First-principles data

At the SevenNet-l3i5+D3(BJ) (machine-learned potential) level, Ba3Al3Ge2SbO14 (space group P321) shows an E_f of -2.6 eV per atom.

According to DFT-HSE06, ordered ZnS0.2Se0.8 (space group R3m) has an average volume per atom of 23 Å³ per atom.

According to r²SCAN+D3(BJ), akimotoite (MgSiO3) (space group R-3) has a computed lowest direct bandgap of 7.344 eV. In experiments on MgSiO3 (enstatite, Pbca), the band gap is 8.8 eV (300 K, normal-incidence specular reflectance).

At the DFT-r2SCAN level, FeCoSnSi3 (space group C2) shows an average volume per atom of 13 Å³ per atom.

According to SevenNet-l3i5+D3(BJ) (machine-learned potential), BeZnGe2As4 (space group I-4) (+1% strain along the [110] axis, no transverse cell relaxation) has a total energy per atom referenced to zero strain of 0.738 meV/atom and a uniaxial stress (tension positive) of 1.110 GPa.

At the DFT-r2SCAN level, Zr2TiCu (space group P4/mmm) shows an E_f of -0.1 eV per atom.

At the SevenNet-l3i5+D3(BJ) (machine-learned potential) level, BiSbAlS4I (space group Cm) shows an E_f of -0.7 eV per atom.

At the DFT-r2SCAN level, Ti3In2 (space group R-3m) (remark: doubtful) shows an average volume per atom of 19 Å³ per atom.

At the DFT-PBEsol level, rock-salt strontia (space group Fm-3m) shows a lattice parameter a of 5.122 angstrom, a ρ of 5.121 g/cm^3 and an average nearest-neighbor distance of 2.561 angstrom. Measurements on it find a = 5.16 Å (rocksalt, 298 K) and a density of 5.1 g/cm³ (rock-salt).

According to WC, Ni3Au3Pd2 (space group C222) has a net magnetization of 0.2 μ_B/atom.

According to DFT-HSE06, potassium hexafluorotantalate (space group Fm-3m) (remark: without LO-TO splitting) has an ω_max(Γ) of 706 cm-1.

According to r²SCAN+SOC, BeLi2Cl4 (space group I-42m) (remark: doubtful) has a directional harmonic mean hole mass ⟨1/mh*⟩⁻¹ of 3.120 m0.

According to MACE-MPA-0 (machine-learned potential), RuCoNiAl3 (space group P4mm) (remark: without LO-TO splitting) has an ω_max(Γ) of 341 cm-1.

At the DFT-PBEsol level, La4IrZn3 (space group P4/mmm) shows a DOS near EF (about ±0.2 eV) of 0.824 states/eV per atom, a Hill shear modulus of 21.69 GPa, a modulus of elasticity (Hill average) of 58.47 GPa, a second-order elastic constant C11 of 103.9 GPa, a second-order elastic constant C12 of 39.26 GPa and a second-order elastic constant C13 of 51.33 GPa.

According to DFT (LDA), BaScAgS2Se (space group Cmcm) (remark: doubtful: it includes the strain energy of another functional's geometry) has an E_f of -1.6 eV per atom.

According to rVV10, hafnium ditelluride (space group P63mc) (P = 1.5 GPa) (remark: without LO-TO splitting) has an ω_max(Γ) of 181 cm-1.

At the MACE-MPA-0 (machine-learned potential) level, Sr2CdO3 (space group Immm) shows a min. optical phonon freq. at Γ (imag. as negative) of 88.49 cm-1.

At the DFT (LDA) level, MnReRh4Al6 (space group I4/mmm) shows a computed Eg of 0.0 eV.

At the DFT-HSE06 level, full-Heusler FeCo2Ge (-0.8% [111] uniaxial strain) shows an average volume per atom of 12 Å³ per atom.

At the mBEEF level, KRb3SeTe (space group R3m) shows an average electron effective mass of 0.36 m0.

According to DFT-HSE06, Ag2Ga2S3Te (space group C2) (+1.5% biaxial strain in the (010) plane) has a computed lowest direct bandgap of 1.877 eV, a total energy per atom referenced to zero strain of 2.088 meV/atom and an average of the two in-plane principal stresses (tension taken as positive) of 0.929 GPa.

According to DFT-r2SCAN, HfZrCS (space group R3m) has an average volume per atom of 15 Å³ per atom.

At the GFN1-xTB (tight binding) level, GeSiC (space group P3m1) (-3% [0001] uniaxial strain) (remark: without LO-TO splitting) shows an ω_max(Γ) of 708 cm-1.

At the DFT-r2SCAN level, ordered Ta2.5Nb0.5N5 (space group Amm2) shows an average electron effective mass of 0.65 m0.

According to HSE12s, AgCuZnGeTe4 (space group I-4) has an average volume per atom of 29 Å³ per atom.

At the MS-B86bl level, cubic spinel MgV2O4 (-0.8% [001] uniaxial strain) (remark: not the ground state) shows a DOS near EF (about ±0.4 eV) of 0.489 states/eV per atom, a spin polarization P close to the Fermi level of 99.36 % and a maximum site-projected spin moment of 1.860 μ_B. Experimentally, MgV2O4 (Fd-3m) has an ordered moment of 0.47 μB (for V, the component along c, at a low temperature, by neutron diffraction, on a single crystal).

According to DFT-HSE06, LaPtGe3 (space group I4mm) has a min. optical phonon freq. at Γ (imag. as negative) of 78.62 cm-1.

At the DFT-HSE06 level, ordered PbGe0.75Sn0.25 (space group P3m1) shows a DOS near EF (about ±0.2 eV) of 0.183 states/eV per atom, a Hill shear modulus of 16.21 GPa, a modulus of elasticity (Hill average) of 42.71 GPa, a second-order elastic constant C11 of 58.00 GPa, a second-order elastic constant C12 of 32.48 GPa and a second-order elastic constant C13 of 23.67 GPa.

According to HISS, BaRh2AsP (space group I4mm) has a DOS near EF (about ±0.2 eV) of 0.384 states/eV per atom.

According to PET-OMat-S (machine-learned potential), LiScNiSi (space group F-43m) (under biaxial strain of -1.2% in the (001) plane) (remark: without LO-TO splitting) has an ω_max(Γ) of 459 cm-1.

At the DFT-r2SCAN level, TaTiSi4 (space group F222) shows a DOS near EF (about ±0.4 eV) of 0.267 states/eV per atom, a maximum phonon frequency at Γ (simulation cell) of 425.5 cm-1 and a TiSi2–TaSi2 mixing energy (Fddd endmembers as reference) of -18.68 meV/atom.

At the DFT-PBEsol level, La2IrRh (space group Fm-3m) (remark: doubtful) shows a Fermi-surface average of vF of 3.508 10⁵ m/s.